Computed values

compound  space group  theory  remark  calculated bandgap energy [eV]  lab value
SbAs3Se6  P21/m  HSE06+D3  -  0.93  -
TlSbO2  Pbcm  r2SCAN+rVV10  -  2.42  -
Mg7Mo8O30(O2)  C2  r2SCAN+U  -  2.61  -
RbMg6(BF4)F12  P21/m  HSE  -  9.05  -
CuAlTe2  P21/c  HSE  -  2.07  CuAlTe2 (I-42d): band gap 2.06 eV
CdGaPS  R3m  r2SCAN+rVV10  -  1.71  -
Zr9Si7O32  I-42m  r²SCAN  -  5.03  -
TlGeVO5  P3_1  HSE  -  3.76  -
In3TiSe3S2  P3  HSE  -  0.51  -
BaGeP2  I-42d  HSE06+D3  -  1.07  -
pyrochlore samarium pyrogermanate  -  HSE  4f levels left out  4.76  -
Ni2O3  R-3  r2SCAN+U  -  0.64  -
K2Mo3O10 (potassium trimolybdate)  C2/c  HSE  -  4.85  -
Mn3AlN  Pm-3m  r2SCAN+rVV10  -  0.00  band gap 0 eV (a metal, no gap)
Cu2InAlS4  I-4  r2SCANh  -  1.94  -
CaHgO2  P6_3/mmc  HSE  -  3.83  -
SrHf2N3  P-3m1  r2SCAN+rVV10  -  0.00  -
Ba3Lu2O5Cl2  I4/mmm  DD-RSH-CAM with spin-orbit coupling  -  6.62  -
Cd2Ga6S11  C2  HSE  -  2.76  -
LaPtN  I4/mmm  HSE  -  0.00  -
HgBe2Te3  I-4m2  HSE06 with spin-orbit coupling  -  1.62  -
LuY3O6  R-3  HSE  -  5.67  -
TaNbO4  P2_1  G0W0 with spin-orbit coupling  -  1.06  -
NaTaSe2  P6_3/mmc  r2SCAN+rVV10  -  0.69  -
CaNi10Zn19  P4/m  r²SCAN  -  0.00  -
SbO(PO4)  P4/n  DD-RSH-CAM with spin-orbit coupling  -  6.15  -
Mg3In2Si3O12  Ia-3d  HSE  -  5.33  -
CuAsSe  Pbcn  HSE  -  0.63  -
Sr4YO4N  I4/m  DD-RSH-CAM with spin-orbit coupling  -  3.68  -
P3O6N  P-62c  HSE  -  6.04  -
GaS  C2/m  HSE  -  2.89  GaS (layered hexagonal, P63/mmc): band gap 2.52 eV (photoconductivity spectroscopy)
MgZnAs2  P2_12_12_1  HSE  -  1.11  -